compound	symmetry	case	method	remark	theoretical band gap [eV]	lab value
LaRhCuZn	R3m	-	HSE06 hybrid DFT	-	0.00	-
GaB2P3	Imm2	(100) surface, 6.7 Å film	HISS	-	1.74	-
Sc2MnAlC	C2/m, #12	-	DFT (PBEsol)	-	0.00	-
HfZrTiPtS8	P2/m, #10	-	r²SCAN+D3(BJ)	-	0.64	-
Sc4Pd2CuIn	R-3m, #166	(10-10) slab, 4.1 Å thick film	HSE12	-	0.00	-
Ca2CuO3	Immm	-	PBEsol+DMFT	-	1.29	band gap = 1.7 eV (electron spectroscopy)
Sc2Zr2N3	C2/m, #12	-	HISS+SOC	-	0.00	-
HfCuSiAs	P4/nmm, #129	-	DFT (PBEsol)	-	0.00	-
zinc-blende AlAs	F-43m, #216	(110) slab, 8.0 Å thick film	HSE06@PBE	-	1.86	bulk AlAs (zincblende, F-43m): band gap = 2.15 eV (298 K)
Ca3Ga4Si2	C2/m, #12	(001) slab, 16.5 Å thick film	DFT (PBEsol)	-	0.00	-
Hf6ZnSn2	P-62m, #189	(10-10) slab, 13.2 Å thick film	HISS	-	0.00	-
Sc8C2N2SeS3	C2/m, #12	-	DFT (PBEsol)	-	0.00	-
LaPdGeN	P4/nmm	(100) surface, 5.9 Å film	HISS	-	0.00	-
CoNi4	I4/m	-	PBEsol+SOC	-	0.00	-
HfNb6Mo2	-	(001) thin film, thickness ≈ 9 Å, indices referred to the ordered cell, Ta substituted for the outermost Nb	HSEsol+SOC	-	0.00	-
LaO	I-43m, #217	-	HSE06 hybrid DFT	-	0.00	LaO (NaCl type, Fm-3m): band gap = 0 eV (metallic, no gap)
LaPtRhGe2	P4/nmm, #129	(100) slab, 4.3 Å thick film	r²SCAN+SOC	-	0.00	-
W2NiB2	Immm, #71	-	DFT (PBEsol)	-	0.00	-
IrCoAl2	P4/mmm, #123	-	r2SCAN meta-GGA	doubtful	0.00	-
SrNbNO2	I4cm, #108	-	TPSS	doubtful: the pseudopotential, basis or grid may have caused an error	1.23	SrNbNO2 (alloy, I4/mcm): band gap = 1.9 eV (optical absorption edge)
Ca2AuGa	Amm2	(010) surface, 6.1 Å film	HSE06 hybrid DFT	-	0.00	-
Ni6GeTe2	I4mm, #107	(100) slab, 7.4 Å thick film	HSEsol	-	0.00	-
TlI3	Pnma, #62	(001) slab, 4.8 Å thick film	HSE12	-	3.07	-
TaPtCuZn	F-43m, #216	(110) slab, 13.0 Å thick film	AM05	-	0.00	-
ordered GeS0.5Te0.5	Pmc2_1, #26	two-dimensional structure, number of layers: 4	HISS	-	0.81	-
Hf3ZnGa3	C2/m	-	HSE06 hybrid DFT	-	0.00	-
Fe2Ge	I4/mmm, #139	-	HISS	-	0.00	-
TaMoSi	Pnma, #62	-	DFT (PBEsol)	-	0.00	-
RhPtGe	F-43m, #216	(110) slab, 4.1 Å thick film	r2SCAN meta-GGA	-	0.00	-
MgCd3Ta2Pd18	I4mm, #107	-	DFT (PBEsol)	-	0.00	-
NaLuSe2	R-3m, #166	-	HSE06 hybrid DFT	-	2.82	-
Sc4NS	C2/m, #12	(010) slab, 6.7 Å thick film	BEEF-vdW	-	0.00	-